DFT results

| formula | space group | case | method | remark | V/N [Å^3/atom] | experiment |
|---|---|---|---|---|---|---|
| Al2B4N5P | P3m1 | at 3 GPa | r²SCAN+D3(BJ) | - | 11.0 | - |
| hcp scandium | P63/mmc | at 1.5 GPa | r2SCAN | - | 24.3 | Sc (P63/mmc) at ambient pressure: volume 24.97 Å³/atom (diffraction) |
| PbVN2 | R-3m | - | PET-OMat-S (machine-learned potential) | - | 13.0 | - |
| ordered Sn0.5Ge2Si0.5N4 | C2/m | - | PET-OMAD-S (machine-learned potential) | - | 10.2 | - |
| SnSSe | P-3m1 | +1.5% biaxial strain in the (0001) plane | PET-MAD-S 1.6+D3(BJ) (machine-learned potential) | - | 24.8 | - |
| FeNi7 | Cmmm | +1.2% uniaxial strain along [001] | PBEsol | - | 10.5 | - |
| Ti5MoN6 | C2/m | -3.6% uniaxial strain along [001] | PBEsol | - | 9.2 | - |
| γ′-TaCo3 | - | -1.5% biaxial strain in the (110) plane | PBEsol | - | 11.4 | unstrained TaCo3 (Pm-3m): volume 12.36 Å³/atom (diffraction) |
| TiMoCoAl5 | P4/mmm | +1.5% uniaxial strain along [100] | LDA | - | 14.0 | - |
| C40 vanadium disilicide | P6422 | - | SevenNet-0 (machine-learned potential) | - | 12.8 | volume 12.82 Å³/atom (diffraction) |
| ordered Sn0.5Ge0.5Sb2Te4 | Cm | -2% uniaxial strain along [001] | PBE | - | 34.0 | - |
| KNCO | R3m | - | LDA | - | 17.8 | - |
| NiAgCu4Al2 | R3m | -1.6% uniaxial strain along [11-20] | PET-OMat-S (machine-learned potential) | - | 13.0 | - |
| rocksalt lithium iodide | - | at 1 GPa | PBE | - | 26.1 | LiI (Fm-3m) at ambient pressure: volume 27.00 Å³/atom (diffraction) |
| Mg3Pb5S7Se | R3m | -0.8% biaxial strain in the (0001) plane | PET-MAD-S 1.6 (machine-learned potential) | - | 23.3 | - |
| W2TiVO8 | Immm | -1.2% biaxial strain in the (001) plane | PET-OMat-S (machine-learned potential) | not the ground state; doubtful: it relaxed to a cell whose proportions differ from the given one's by over 8% | 11.3 | - |